DFT results

Formula  Space group  Method  Remark  Result  experiment
In7As2Sb5  R3m, #160  PET-OMat-S (machine-learned potential)  -  single-crystal elastic constant C44 14.60 GPa; Poisson's ratio (Hill) 0.304; H_V (empirical estimate) 2.628 GPa  -
In3GaAs2Sb2  P3m1, #156  PET-MAD-S 1.6 (machine-learned potential)  -  single-crystal elastic constant C44 20.90 GPa; largest normal-mode wavenumber at the simulation cell's Brillouin-zone center 242.2 cm-1  -
K5Ca2Bi3  I4/mmm, #139  DFT-PBE  doubtful  single-crystal elastic constant C44 10.60 GPa; Poisson's ratio (Hill) 0.237; longitudinal sound velocity v_l (polycrystalline) 2.849 km/s; speed of sound (shear waves, polycrystal) 1.672 km/s; θ_D from the mean sound velocity 158.5 K  -
RuNiSi4  P4/mmm, #123  PET-OMat-S (machine-learned potential)  -  single-crystal elastic constant C44 57.67 GPa; Poisson's ratio (Hill) 0.364; longitudinal sound velocity v_l (polycrystalline) 6.355 km/s; speed of sound (shear waves, polycrystal) 2.934 km/s; θ_D from the mean sound velocity 405.6 K  -
MgSn2Br6  P-31m, #162  PET-OMAD-S (machine-learned potential)  -  single-crystal elastic constant C44 18.57 GPa; Poisson's ratio (Hill) 0.346; longitudinal sound velocity v_l (polycrystalline) 3.239 km/s; speed of sound (shear waves, polycrystal) 1.570 km/s; θ_D from the mean sound velocity 167.9 K  -
CsFe2SiAs  I4mm, #107  MACE-MPA-0 (machine-learned potential)  -  single-crystal elastic constant C44 28.27 GPa  -
WRuN  P4/nmm, #129  PET-OMAD-S (machine-learned potential)  -  single-crystal elastic constant C44 67.53 GPa; Poisson's ratio (Hill) 0.321  -
In2GaAl3P6  P31m  SevenNet-0 (machine-learned potential)  -  single-crystal elastic constant C44 28.73 GPa; largest normal-mode wavenumber at the simulation cell's Brillouin-zone center 374.9 cm-1; Poisson's ratio (Hill) 0.313; H_V (empirical estimate) 4.860 GPa; longitudinal sound velocity v_l (polycrystalline) 5.829 km/s; speed of sound (shear waves, polycrystal) 3.042 km/s  -
chalcopyrite AgInTe2  -  WC  -  single-crystal elastic constant C44 19.34 GPa; Poisson's ratio (Hill) 0.363; longitudinal sound velocity v_l (polycrystalline) 3.235 km/s; speed of sound (shear waves, polycrystal) 1.499 km/s; θ_D from the mean sound velocity 155.6 K  longitudinal speed of sound = 3.159 km/s (diamond-like, ceramic, ultrasonic resonance interference), transverse speed of sound = 1.504 km/s (polycrystal, 295 K, ultrasonic pulse-echo), Debye temperature = 156 K (calorimetric, low-temperature heat capacity)
CoAg2Cu  P4mm, #99  MACE-MPA-0 (machine-learned potential)  -  single-crystal elastic constant C44 55.75 GPa; Poisson's ratio (Hill) 0.337; longitudinal sound velocity v_l (polycrystalline) 4.137 km/s; speed of sound (shear waves, polycrystal) 2.053 km/s; θ_D from the mean sound velocity 279.3 K  -
TiNiSi4  R-3m, #166  PET-OMat-S (machine-learned potential)  -  single-crystal elastic constant C44 88.75 GPa; Poisson's ratio (Hill) 0.276; longitudinal sound velocity v_l (polycrystalline) 7.114 km/s; speed of sound (shear waves, polycrystal) 3.957 km/s; θ_D from the mean sound velocity 533.9 K  -
LiAlO2  P4/mmm  MACE-MPA-0 (machine-learned potential)  -  single-crystal elastic constant C44 197.5 GPa  -
TaN  I41md  DFT-PBE  -  single-crystal elastic constant C44 232.6 GPa; Poisson's ratio (Hill) 0.199; longitudinal sound velocity v_l (polycrystalline) 6.739 km/s; speed of sound (shear waves, polycrystal) 4.130 km/s; θ_D from the mean sound velocity 611.6 K  -
FeAl2F9  P-3m1, #164  SevenNet-0 (machine-learned potential)  -  single-crystal elastic constant C44 81.94 GPa  -
Sn2CGe  R3m, #160  PET-OMat-S (machine-learned potential)  -  single-crystal elastic constant C44 30.69 GPa  -
In6N5As  R3, #146  GFN1-xTB (tight binding)  -  single-crystal elastic constant C44 18.47 GPa; Poisson's ratio (Hill) 0.351; H_V (empirical estimate) 3.381 GPa  -
CoPtNi  P3m1  PET-OMat-S (machine-learned potential)  -  single-crystal elastic constant C44 78.39 GPa  -
ZrNb3C2N2  P3m1, #156  PET-OMat-S (machine-learned potential)  -  single-crystal elastic constant C44 100.6 GPa; Poisson's ratio (Hill) 0.286; longitudinal sound velocity v_l (polycrystalline) 7.636 km/s; speed of sound (shear waves, polycrystal) 4.181 km/s; θ_D from the mean sound velocity 615.8 K  -
TiVN2  P4/mmm, #123  PET-OMat-S (machine-learned potential)  -  single-crystal elastic constant C44 129.5 GPa; Poisson's ratio (Hill) 0.266; longitudinal sound velocity v_l (polycrystalline) 9.259 km/s; speed of sound (shear waves, polycrystal) 5.227 km/s; θ_D from the mean sound velocity 825.6 K  -
InVC2  R3m, #160  PET-OMat-S (machine-learned potential)  -  single-crystal elastic constant C44 28.56 GPa  -
InAl3O6  R3, #146  MACE-MPA-0 (machine-learned potential)  -  single-crystal elastic constant C44 98.91 GPa; Poisson's ratio (Hill) 0.272; longitudinal sound velocity v_l (polycrystalline) 8.345 km/s; speed of sound (shear waves, polycrystal) 4.672 km/s; θ_D from the mean sound velocity 726.0 K  -
MgCd3Se2Te2  P3m1, #156  SevenNet-0 (machine-learned potential)  -  single-crystal elastic constant C44 10.25 GPa; Poisson's ratio (Hill) 0.369; longitudinal sound velocity v_l (polycrystalline) 3.257 km/s; speed of sound (shear waves, polycrystal) 1.482 km/s; θ_D from the mean sound velocity 156.3 K  -
zircon-type ThGeO4  -  MACE-MPA-0 (machine-learned potential)  -  single-crystal elastic constant C44 50.06 GPa; Poisson's ratio (Hill) 0.337; longitudinal sound velocity v_l (polycrystalline) 5.638 km/s; speed of sound (shear waves, polycrystal) 2.798 km/s; θ_D from the mean sound velocity 382.1 K  -
HfZrTiGeO8  I-4, #82  SevenNet-0 (machine-learned potential)  -  single-crystal elastic constant C44 46.14 GPa; largest normal-mode wavenumber at the simulation cell's Brillouin-zone center 725.9 cm-1; Poisson's ratio (Hill) 0.378; longitudinal sound velocity v_l (polycrystalline) 6.399 km/s; speed of sound (shear waves, polycrystal) 2.838 km/s; θ_D from the mean sound velocity 431.3 K  -